PBE run on GeSi₅C₅Sn (P3m1), +1% biaxial strain in the (0001) plane finished: lattice parameter along the a axis = 3.284 Å, c-axis lattice parameter = 16.68 Å, density ρ = 4.177 g cm⁻³, mean distance to the closest neighbouring atom = 1.956 Å, shortest Ge–X distance (X in the first shell) = 2.300 Å, d_max from Ge to its first coordination shell = 2.414 Å
r2SCAN run on 19H-silicon carbide, +1.5% biaxial strain in the (11-20) plane finished: lattice parameter along the a axis = 3.109 Å, c-axis lattice parameter = 48.55 Å, density ρ = 3.143 g cm⁻³, mean distance to the closest neighbouring atom = 1.894 Å, shortest C–X distance (X in the first shell) = 1.893 Å, d_max from C to its first coordination shell = 1.919 Å; vs expt.: unstrained SiC (19H, P3m1): a = 3.08, c = 47.85 Å; unstrained SiC (2H wurtzite, P63mc): density = 3.2 g/cm³ (single crystal, X-ray density, X-ray diffraction)
PBE+D3(BJ) run on rhombohedral antimony triiodide (R3̄), at 8 GPa finished: lattice parameter along the a axis = 6.824 Å, c-axis lattice parameter = 18.64 Å, density ρ = 6.660 g cm⁻³, mean distance to the closest neighbouring atom = 2.929 Å, shortest I–X distance (X in the first shell) = 2.929 Å, d_max from I to its first coordination shell = 2.938 Å; vs expt.: SbI3 (BiI3 type, R-3) at ambient pressure: a = 7.48 Å; SbI3 (R-3) at ambient pressure: density = 4.92 g/cm³ (290 K)
PBE run on ordered Ge₀.₂₅Si₀.₇₅C (Cm), -2% biaxial strain in the (001) plane finished: lattice parameter along the a axis = 9.689 Å, lattice parameter b = 2.806 Å, c-axis lattice parameter = 6.711 Å, density ρ = 3.867 g cm⁻³, mean distance to the closest neighbouring atom = 1.789 Å, shortest C–X distance (X in the first shell) = 1.522 Å
PBEsol run on ReIrCu₂N₆ (R3̄) finished: lattice parameter along the a axis = 5.085 Å, c-axis lattice parameter = 13.53 Å, density ρ = 9.691 g cm⁻³, mean distance to the closest neighbouring atom = 1.950 Å, shortest Re–X distance (X in the first shell) = 1.976 Å, d_max from Re to its first coordination shell = 1.976 Å
PBE run on BaLa₂TiO₆ (R32), at 2 GPa finished: lattice parameter along the a axis = 6.174 Å, c-axis lattice parameter = 16.06 Å, density ρ = 5.253 g cm⁻³, mean distance to the closest neighbouring atom = 2.106 Å, ΔV/V0 = -3.000 %
PBEsol run on Ta₃SbO₁₀ (Pm), -0.8% uniaxial strain along [100] finished: lattice parameter along the a axis = 5.242 Å, lattice parameter b = 3.536 Å, c-axis lattice parameter = 12.45 Å, density ρ = 5.934 g cm⁻³, mean distance to the closest neighbouring atom = 1.880 Å, shortest O–X distance (X in the first shell) = 1.823 Å
PBEsol run on Ga₃NPAs (P3m1), +3.6% biaxial strain in the (11-20) plane finished: lattice parameter along the a axis = 3.762 Å, c-axis lattice parameter = 9.457 Å, density ρ = 4.871 g cm⁻³, mean distance to the closest neighbouring atom = 2.193 Å, shortest Ga–X distance (X in the first shell) = 1.979 Å, d_max from Ga to its first coordination shell = 2.539 Å
PBE+D3(BJ) run on InGa3Te4 (P3m1), +3% biaxial strain in the (0001) plane finished: lattice parameter along the a axis = 4.258 Å, c-axis lattice parameter = 16.37 Å, density ρ = 5.391 g cm⁻³, mean distance to the closest neighbouring atom = 2.648 Å, shortest Te–X distance (X in the first shell) = 2.731 Å, d_max from Te to its first coordination shell = 2.837 Å
PBE+D3(BJ) run on antimony(III) telluride (R3̄m) finished: lattice parameter along the a axis = 4.274 Å, c-axis lattice parameter = 29.82 Å, density ρ = 6.614 g cm⁻³, mean distance to the closest neighbouring atom = 3.035 Å, shortest Te–X distance (X in the first shell) = 3.006 Å, d_max from Te to its first coordination shell = 3.150 Å; vs expt.: a = 4.264, c = 30.458 Å (trigonal, quintuple-layer structure), density = 6.52 g/cm³
PBE run on NdAlSi (I4₁md) finished: lattice parameter along the a axis = 4.256 Å, c-axis lattice parameter = 14.58 Å, density ρ = 5.014 g cm⁻³, mean distance to the closest neighbouring atom = 2.693 Å, shortest Al–X distance (X in the first shell) = 2.424 Å, d_max from Al to its first coordination shell = 2.453 Å; vs expt.: a = 4.197, c = 14.492 Å (single crystal, 100 K, single-crystal neutron diffraction)
r2SCAN run on HfV4C3 (P63/mmc) finished: lattice parameter along the a axis = 2.942 Å, c-axis lattice parameter = 23.86 Å, density ρ = 7.768 g cm⁻³, mean distance to the closest neighbouring atom = 2.152 Å, shortest C–X distance (X in the first shell) = 2.001 Å, d_max from C to its first coordination shell = 2.095 Å
PBEsol run on ordered Ge₀.₅SiSn₀.₅C (P3m1), +0.75% biaxial strain in the (0001) plane finished: lattice parameter along the a axis = 3.518 Å, c-axis lattice parameter = 17.55 Å, density ρ = 4.792 g cm⁻³, mean distance to the closest neighbouring atom = 2.094 Å, shortest C–X distance (X in the first shell) = 1.886 Å, d_max from C to its first coordination shell = 2.204 Å
PBEsol run on GeSb2Te4 (R-3m), -1% uniaxial strain along [1-100] finished: lattice parameter along the a axis = 4.219 Å, c-axis lattice parameter = 38.92 Å, density ρ = 6.812 g cm⁻³, mean distance to the closest neighbouring atom = 2.968 Å, shortest Te–X distance (X in the first shell) = 2.929 Å, d_max from Te to its first coordination shell = 3.243 Å; vs expt.: unstrained GeSb2Te4 (R-3m): a = 4.25, c = 41 Å (selected-area electron diffraction); unstrained GeSb2Te4 (stable, layered, R-3m): density = 6.467 g/cm³ (calculated from lattice parameters)
rev-vdW-DF2 run on WReTe₄ (P6̄m2), at 4 GPa finished: lattice parameter along the a axis = 3.498 Å, c-axis lattice parameter = 13.30 Å, density ρ = 10.37 g cm⁻³, mean distance to the closest neighbouring atom = 2.704 Å, average of the 6 shortest interatomic distances from the Re site = 2.686 Å
PBEsol run on hcp palladium finished: lattice parameter along the a axis = 2.719 Å, c-axis lattice parameter = 4.559 Å, density ρ = 12.10 g cm⁻³, mean distance to the closest neighbouring atom = 2.719 Å, shortest Pd–X distance (X in the first shell) = 2.719 Å, d_max from Pd to its first coordination shell = 2.768 Å; vs expt.: Pd (fcc, Fm-3m): density = 11.97 g/cm³
PBE run on Y₂LuScO₆ (P3m1), P3m1 order with 20% unlike pairs finished: lattice parameter along the a axis = 3.584 Å, c-axis lattice parameter = 11.58 Å, density ρ = 6.366 g cm⁻³, mean distance to the closest neighbouring atom = 2.219 Å
PBE run on ScFe₂Al₁₀ (Cmcm) finished: lattice parameter along the a axis = 8.889 Å, lattice parameter b = 10.05 Å, c-axis lattice parameter = 8.884 Å
r2SCAN run on AgIn (R3̄m) finished: lattice parameter along the a axis = 3.210 Å, c-axis lattice parameter = 13.94 Å, density ρ = 8.916 g cm⁻³, mean distance to the closest neighbouring atom = 2.972 Å
PBEsol run on Ni₅Ga₃ (Cmmm) finished: lattice parameter along the a axis = 6.666 Å, lattice parameter b = 7.423 Å, c-axis lattice parameter = 3.695 Å, density ρ = 9.129 g cm⁻³, mean distance to the closest neighbouring atom = 2.435 Å, shortest Ni–X distance (X in the first shell) = 2.379 Å; vs expt.: a = 6.72, b = 7.53, c = 3.77 Å (diffraction, on the paper's own axes)
PBE+D3(BJ) run on CdI2-type hafnium disulphide, +2% uniaxial strain along [1-100] finished: lattice parameter along the a axis = 3.657 Å, c-axis lattice parameter = 5.748 Å, density ρ = 6.121 g cm⁻³, mean distance to the closest neighbouring atom = 2.542 Å, shortest Hf–X distance (X in the first shell) = 2.542 Å, d_max from Hf to its first coordination shell = 2.559 Å; vs expt.: unstrained HfS2 (1T, P-3m1): a = 3.63 Å; unstrained HfS2 (P-3m1): density = 6.03 g/cm³
PBE run on PtPdSi₂ (Pmc2₁) finished: lattice parameter along the a axis = 3.557 Å, lattice parameter b = 6.085 Å, c-axis lattice parameter = 5.624 Å, density ρ = 9.757 g cm⁻³, mean distance to the closest neighbouring atom = 2.447 Å, shortest Pd–X distance (X in the first shell) = 2.465 Å
PBE run on ordered Sc₀.₅In₀.₅N (P4/mmm), +1.2% uniaxial strain along [110] finished: lattice parameter along the a axis = 3.261 Å, c-axis lattice parameter = 4.629 Å, density ρ = 6.334 g cm⁻³, mean distance to the closest neighbouring atom = 2.289 Å, shortest N–X distance (X in the first shell) = 2.289 Å, d_max from N to its first coordination shell = 2.323 Å
rev-vdW-DF2 run on 2H-tungsten telluride (P6₃/mmc) finished: lattice parameter along the a axis = 3.536 Å, c-axis lattice parameter = 14.12 Å, density ρ = 9.540 g cm⁻³, mean distance to the closest neighbouring atom = 2.737 Å; vs expt.: WTe2 (orthorhombic, Pmn21): density = 9.43 g/cm³ (298 K)